First-principles data

An isolated sheet of PtS2 (P-3m1) (1 layer) was studied in rev-vdW-DF2 (remark: doubtful), where its hole effective mass mh* harmonically averaged over directions equals 1.883 m0.

Within PBE+D4, ordered In0.75Ga0.25Se (Cm) is found to have a hole effective mass mh* harmonically averaged over directions of 0.117 m0.

Li4Al3GaO8 (C2) was studied in PBE (remark: doubtful), where its hole effective mass mh* harmonically averaged over directions equals 2.422 m0.

Within PBEsol, PdPtSe2S2 (P-1) is found to have a hole effective mass mh* harmonically averaged over directions of 0.668 m0 and an alloy formation enthalpy from the P21/c parent compounds PdSeS and PtSeS of 0.902 meV atom⁻¹.

NaSbO2 (C2/c) was studied in vdW-DF-cx, where its hole effective mass mh* harmonically averaged over directions equals 0.899 m0.

Zr2TiSi3O12 (P2) was studied in LDA (remark: doubtful), where its hole effective mass mh* harmonically averaged over directions equals 2.228 m0.

Within rev-vdW-DF2, an isolated sheet of Ge4S2SeTe (Pm) (2 layers) is found to have a hole effective mass mh* harmonically averaged over directions of 0.512 m0.

Within LDA, GeSiN2O (Cc) (remark: doubtful) is found to have a hole effective mass mh* harmonically averaged over directions of 4.591 m0.

Within PBE+D3(BJ), InGaSe2 (P63mc) is found to have a hole effective mass mh* harmonically averaged over directions of 0.141 m0, a polycrystalline shear modulus in the Voigt-Reuss-Hill approximation of 16.15 GPa, a Young's modulus E in the Hill approximation of 40.68 GPa, an elastic tensor component C11 of 74.15 GPa and an elastic tensor component C12 of 21.65 GPa.

An isolated sheet of CdI2-type GeI2 (P-3m1) (4 layers) was studied in rev-vdW-DF2, where its hole effective mass mh* harmonically averaged over directions equals 3.714 m0.

An isolated sheet of 3R-MoS2 (R3m) (2 layers) was studied in optB86b-vdW, where its hole effective mass mh* harmonically averaged over directions equals 0.986 m0.

Within PBEsol, InSc2AlO6 (R3) (remark: doubtful) is found to have a hole effective mass mh* harmonically averaged over directions of 1.742 m0.

LuSc3Ga2Al2O12 (R3) was studied in PBE (remark: doubtful), where its hole effective mass mh* harmonically averaged over directions equals 3.416 m0.

PbGe3STeSe2 (Pm) was studied in GLLB-SC, where its hole effective mass mh* harmonically averaged over directions equals 0.487 m0.

CrSiTe3 (R-3) was studied in rev-vdW-DF2 (remark: doubtful: the result may have an error that comes from the set-up or the analysis), where its hole effective mass mh* harmonically averaged over directions equals 0.363 m0.

SiGe2N4 (P21/m) was studied in LDA, where its hole effective mass mh* harmonically averaged over directions equals 1.220 m0.

Within r2SCAN+D3(BJ), an isolated sheet of ordered InSe0.5S0.5 (R3m) (1 layer) (remark: doubtful) is found to have a hole effective mass mh* harmonically averaged over directions of 3.559 m0.

Ti4PdPt3SnSi3 (R3m) was studied in AM05, where its hole effective mass mh* harmonically averaged over directions equals 0.766 m0.

Within PW91, CsPbBrCl2 perovskite (P4/mmm) is found to have a hole effective mass mh* harmonically averaged over directions of 0.187 m0.

CaZnCd2O4 (P-42m) was studied in vdW-DF2, where its hole effective mass mh* harmonically averaged over directions equals 0.856 m0 and its alloy formation enthalpy from the P-43m parent compounds ZnCd3O4 and Ca3ZnO4 equals -19.73 meV atom⁻¹.

MgSn3O4 (I4mm) was studied in PBE+D3(BJ) (remark: doubtful), where its hole effective mass mh* harmonically averaged over directions equals 1.176 m0.

anti-K2NiF4-type Ca4Bi2O was studied in PBEsol, where its hole effective mass mh* harmonically averaged over directions equals 0.177 m0.

Within LDA, YTaBr5Cl3 (P1) (remark: doubtful) is found to have a hole effective mass mh* harmonically averaged over directions of 1.645 m0.

Within PBE+D3(BJ), cubic CsPbBr3 (Pm-3m) is found to have a hole effective mass mh* harmonically averaged over directions of 0.161 m0. As measured, CsPbBr3 (Pnma) has a hole mass of 0.26 m_e (angle-resolved photoelectron spectroscopy).

Within GLLB-SC, an isolated sheet of Hg2Sb2Se5S is found to have a hole effective mass mh* harmonically averaged over directions of 0.321 m0.

Within PBE, ZrMoTeO8 (P3m1) (remark: doubtful) is found to have a hole effective mass mh* harmonically averaged over directions of 4.579 m0.

Within vdW-DF-cx, an isolated sheet of YCl3 (C2/m) (2 layers) (remark: doubtful) is found to have a hole effective mass mh* harmonically averaged over directions of 2.801 m0.

Within LDA, an isolated sheet of B2O3 (R-3c) (3 layers) is found to have a hole effective mass mh* harmonically averaged over directions of 1.267 m0.

Within r2SCAN, Cs2SnPbI6 (Pmn21) (remark: doubtful) is found to have a hole effective mass mh* harmonically averaged over directions of 1.273 m0.

Within SCAN, In2AlGaS6 (R3) is found to have a hole effective mass mh* harmonically averaged over directions of 0.673 m0.

Within PBEsol, Cs3RbBa4I12 (Pm) is found to have a hole effective mass mh* harmonically averaged over directions of 1.024 m0 and an alloy formation enthalpy from the Pnma parent compounds CsBaI3 and RbBaI3 of 0.283 meV atom⁻¹.

Within r2SCAN, MgGeTiSnO6 (R3) is found to have a hole effective mass mh* harmonically averaged over directions of 2.139 m0 and an alloy formation enthalpy from the R3 parent compounds MgGeSn2O6 and MgGeTi2O6 of 1.783 meV atom⁻¹.